1. MgLi2SiTe4 (I-42m): DFT (r2SCAN) (remark: doubtful) hole mass (harmonic mean over directions) 0.996 m_e
2. barium indium oxide (Ba2In2O5) (P2_1/c): DFT (r2SCAN) formation energy -2.13 eV/atom
3. Bi2Sb2SeSTe4 (P2/m): DFT (LDA) volume 29.9 Å³/atom
4. MgTlO6Br (P312): vdW-DF-cx lowest optical phonon at the zone centre (negative if imaginary) 46.78 cm⁻¹
5. Nb2WB6 (R-3m): DFT (r2SCAN) lowest optical phonon at the zone centre (negative if imaginary) 99.46 cm⁻¹
6. TaAg2In (P4mm): PET-OMAD-S (machine-learned potential) lowest optical phonon at the zone centre (negative if imaginary) 74.13 cm⁻¹
7. lutetium disilicate (Lu2Si2O7) (C2/m), pressurized to 4 GPa: PBE0-1/3 volume 12.2 Å³/atom [measured: Lu2Si2O7 (C2/m) at ambient pressure: volume = 12.51 Å³/atom (293 K, diffraction)]
8. stannite Cu2CdSiTe4 (I-42m), +0.5% biaxial strain in the (001) plane: hybrid DFT (HSE06) computed smallest direct gap 1.267 eV, energy relative to the unstrained cell 0.280 meV/atom, mean in-plane stress, positive in tension 0.313 GPa